DFT results

chromic bromide (CrBr3) (R-3, No. 148) by HSEsol => spin moment of chromium 2.89 μ_B [experimental value: ordered moment = 2.74 μB (rhombohedral layered, for Cr, 6 K, neutron powder diffraction)]
Cu3SbSe3 (Pnma) by revPBE => lattice parameter along the a axis 8.164 angstrom, unit cell dimension b 10.719 angstrom, c-axis length 7.043 angstrom [experimental value: a = 7.987, b = 10.614, c = 6.837 Å (diffraction, on the paper's own axes)]
rutile SnO2 (P42/mnm), on the r2SCAN structure by HSE06 (remark: on the structure from r²SCAN) => electronic part of the relative permittivity (ε_el) 3.92 [experimental value: electronic permittivity = 4.05 (average over crystal directions)]
KAl3(SO4)2(OH)6 (R-3m, No. 166) by vdW-DF2 => volume 10 A^3/atom [experimental value: volume = 9.42 Å³/atom (diffraction)]
trirutile cobalt(II) antimonate by LAK => computed bandgap 0.1 eV [experimental value: optical gap = 1.82 eV (powder, UV-visible spectroscopy)]
trigonal dilithium hexafluorozirconate by RPBE => lattice parameter along the a axis 5.180 angstrom, c-axis length 4.779 angstrom [experimental value: a = 4.97, c = 4.66 Å]
BaPd(IO3)4 (P1, No. 1) by r2SCAN => volume 17 A^3/atom [experimental value: volume = 16.60 Å³/atom (293 K, diffraction)]
thorium(IV) oxide (ThO2) (Fm-3m, No. 225) by BEEF-vdW => bulk modulus B_0 181 GPa [experimental value: bulk modulus = 193 GPa (single crystal, 298 K, from ultrasonic single-crystal constants)]
NiAs-type PtPb by PBE+D3 => lattice parameter along the a axis 4.313 angstrom, c-axis length 5.508 angstrom [experimental value: a = 4.26 Å (NiAs type)]
plattnerite (plumbic oxide) by PBE+D3 => E_f -0.9 eV atom⁻¹ [experimental value: formation enthalpy = -274.5 kJ/mol (PbO2-I, powder, 298 K, reaction calorimetry)]
Heusler Co2FeGe (Fm-3m) by rev-vdW-DF2 => E_f -0.1 eV atom⁻¹ [experimental value: formation enthalpy = -46.39 kJ/mol, or -0.1202 eV/atom (powder, 298 K, high-temperature direct synthesis calorimetry)]
CaPtO3 (Cmcm) by HSEsol => E_f -1.7 eV atom⁻¹